Computed values

compound, symmetry, functional, remark, highest-frequency Γ mode without LO–TO splitting [cm-1], observed
zinc-blende InP, F-43m, r2SCAN meta-GGA, without LO-TO splitting, 296, "highest zone-centre phonon 306.9 cm⁻¹ (zinc blende (B3), confocal micro-Raman)"